First-principles data

With SevenNet-0 (machine-learned potential), we obtain for LaCoNiGa5 (C2/m, #12) a Voigt–Reuss–Hill shear modulus of 20.96 GPa, an E_Hill of 58.26 GPa, a highest Γ-point phonon frequency of the simulation cell of 298.1 1/cm, a configurational energy (Imm2 ordering taken as zero) of 2.843 meV per atom, a Poisson's ratio (Voigt–Reuss–Hill average) of 0.390 and a polycrystalline longitudinal sound velocity of 3.979 km s⁻¹.
Calculations on VMnAl2 (P4/mmm, #123) (+3% biaxial (001) strain at constant perpendicular cell length) with PBEsol yield an electronic density of states near the Fermi level (within about 0.2 eV) of 0.763 states/eV per atom, a DOS spin polarization near EF of -1.59 %, a largest on-site spin moment of 2.358 Bohr magnetons, an E_MAE (easy axis > 0) of 0.065 meV per atom, a magnetocrystalline anisotropy energy per unit volume (positive values favor an easy axis) of 0.738 MJ/m³ and an orbital magnetic moment of the most magnetic element of 0.026 Bohr magnetons.
Calculations on TaMnRh2 (P4/mmm, #123) with PBEsol yield a volume of 14 Å³ per atom.
With optPBE-vdW, we obtain for Ir3Co4Ni (P4mm, #99) a net spin moment of 0.7 μB/atom.
In experiments on Ba2BiTaO6 (R-3), the band gap is 3.2 eV (film, 40 nm, optical absorption). With DD-RSH-CAM, we obtain for rhombohedral double perovskite Ba2BiTaO6 (pressurized to 2 GPa) a computed smallest direct gap of 4.170 eV and a median photon energy of the optical transitions of 8.814 eV.
With PET-OMat-S+D3(BJ) (machine-learned potential), we obtain for CaSnS2 (Fd-3m, #227) a compression modulus of 58 GPa.
With MS1, we obtain for Sc2AlSe (R3m, #160) a formation energy per atom of -0.9 eV per atom.
With PBEsol, we obtain for CdHfF6 (R-3, #148) a formation energy per atom of -3.2 eV per atom.
With PBEsol, we obtain for InGa3Al3As7 (R3m, #160) a compression modulus of 68 GPa.
Calculations on CoIrPt4 (Cmmm) with PBEsol yield a formation energy per atom of 0.0 eV per atom.
Calculations on beryllium diphosphide (P21/c, #14) (pressurized to 5 GPa) with HSE06 yield a computed smallest direct gap of 1.743 eV.
With HSE06, we obtain for CrAl (Fd-3m) a volume of 15 Å³ per atom.
With HSE06, we obtain for BeCN2 (I-42d, #122) ((001) biaxial strain, ε = +0.75%) a computed bandgap of 5.9 eV.
With TM, we obtain for V2CrB6 (P6/mmm) a formation energy per atom of -0.7 eV per atom.
With r2SCAN, we obtain for MnPdNi (C2/m) (at 2.5 GPa) an electronic density of states near the Fermi level (within about 0.2 eV) of 0.503 states/eV per atom, a DOS spin polarization near EF of -43.83 % and a largest on-site spin moment of 3.893 Bohr magnetons.
With MS2, we obtain for Li2Al2SeTe3 (C2, #5) (remark: doubtful: it includes the strain energy of another functional's geometry) a formation energy per atom of -0.9 eV per atom.
Calculations on Cd2Zn5S5Se2 (R3m, #160) with PBEsol yield a mh* (harmonic average over directions) of 0.305 m_e.
Calculations on Hf2Zr2NbS10 (P3m1, #156) (pressurized to 2 GPa) with r2SCAN+D3(BJ) yield a cell length a of 3.563 Å, a length of lattice vector c of 28.31 Å, a calculated density of 5.083 g/cm³, an average nearest-neighbor distance ⟨dNN⟩ of 2.522 Å, a shortest Nb nearest-neighbour distance of 2.506 Å and a longest center-to-vertex distance in the Nb coordination polyhedron of 2.507 Å.
Calculations on CH6N4O4 (P21/c, #14) with DD-r2SCANH yield a computed bandgap of 5.4 eV.
Calculations on In2Al4As3Sb3 (P3m1, #156) with vdW-DF2 yield a compression modulus of 41 GPa.
Calculations on NbMoRuIr5 (Pmm2, #25) with mBEEF yield a computed bandgap of 0.0 eV.
Calculations on HfRuNi4 (F-43m, #216) with PBEsol yield a volume of 12 Å³ per atom.
With rSCAN, we obtain for Ca2AlNbO6 (Fm-3m, #225) a mh* (harmonic average over directions) of 1.167 m_e.
Calculations on W2MoO6 (P-31m, #162) with vdW-DF2 yield a formation energy per atom of -2.1 eV per atom.